Simulation summary

DFT (r2SCAN) predicts that Rh6Cu3Sn2Si (No. 71) has an average volume per atom of 13.9 Å³/atom.
Experiment gives NbIr (P4/mmm) a volume of 15.68 Å³/atom (diffraction). hybrid DFT (HSE06) predicts that NbIr (No. 65) has an average volume per atom of 15.7 Å³/atom.
DFT (LDA) gives CrAu2Pd (No. 123) an average volume per atom of 15.2 Å³/atom.
vdW-DF-cx predicts that NaAg3Br3I (No. 123) has an average volume per atom of 25.4 Å³/atom.
Experimentally, AgInTe2 (I-42d) has a volume of 33.02 Å³/atom (diffraction). PET-MAD-S 1.6 (machine-learned potential) gives AgInTe2 (No. 122) an average volume per atom of 34.0 Å³/atom.
Stillinger-Weber (force field) predicts that ordered Cd0.5Hg0.25Zn0.25Se0.75S0.25 (No. 25) (+1.2% (001) biaxial strain) has an average volume per atom of 26.0 Å³/atom.
Stillinger-Weber (force field) gives ordered Cd0.25Zn0.75Te0.25S0.25Se0.5 (No. 38) an average volume per atom of 24.5 Å³/atom.
DFT-PBEsol predicts that Li2LuO6Br (R-3) (at 8 GPa) has an average volume per atom of 9.9 Å³/atom.
DFT (r2SCAN) gives Fe3Ir (No. 223) an average volume per atom of 12.9 Å³/atom.
Experimentally, unstrained ZrPt3 (Pm-3m) has a volume of 15.88 Å³/atom (diffraction). hybrid DFT (HSE06) gives L12 ZrPt3 (No. 221) (+1.5% (001) biaxial strain) an average volume per atom of 16.4 Å³/atom.
DFT-PBEsol predicts that Ag2CdGeTe4 (No. 121) has an average volume per atom of 31.2 Å³/atom.
DFT-PBEsol gives Hf2Ta3VC6 (No. 156) an average volume per atom of 11.0 Å³/atom.
hybrid DFT (HSE06) predicts that ScAu4 (No. 87) (uniaxially strained by +0.8% along [110]) has an average volume per atom of 17.8 Å³/atom.
Measurements on InAs (F-43m) find a volume of 27.79 Å³/atom (diffraction). DFT-PBEsol gives rock-salt InAs (No. 225) an average volume per atom of 22.5 Å³/atom.
DFT (r2SCAN) gives NbAl2 (No. 191) an average volume per atom of 16.2 Å³/atom.
r2SCAN-L gives Cd3SSe2 (No. 156) an average volume per atom of 28.0 Å³/atom.
PET-OMat-S (machine-learned potential) gives CsRb2NbSe3Te (No. 8) (uniaxially strained by +1% along [010]) an average volume per atom of 41.9 Å³/atom.
In the lab, ScVO4 (I41/amd) shows a volume of 11.79 Å³/atom (296 K, diffraction). PET-MAD-S 1.6 (machine-learned potential) predicts that scheelite-type ScVO4 (No. 88) has an average volume per atom of 10.5 Å³/atom.
DFT (r2SCAN) predicts that Ce2NBi (No. 129) has an average volume per atom of 26.1 Å³/atom.
When InN (P63mc) at ambient pressure is measured, the volume is 15.39 Å³/atom (diffraction). GFN1-xTB (tight binding) gives InN (F-43m) (at 7.5 GPa) an average volume per atom of 16.0 Å³/atom.
MACE-MPA-0 (machine-learned potential) gives AgAu (No. 129) an average volume per atom of 18.0 Å³/atom.
DFT-PBEsol gives Mn4Co3Ni (P4/mmm) an average volume per atom of 11.3 Å³/atom.
In the lab, unstrained NiSn (P63/mmc) shows a volume of 18.18 Å³/atom (diffraction). DFT-PBEsol predicts that NiSn (No. 194) (uniaxially strained by +1.5% along [0001]) has an average volume per atom of 16.8 Å³/atom.
DFT-PBEsol gives ordered Ba0.5Sr0.5SO4 (No. 148) (pressurized to 5 GPa) an average volume per atom of 13.2 Å³/atom.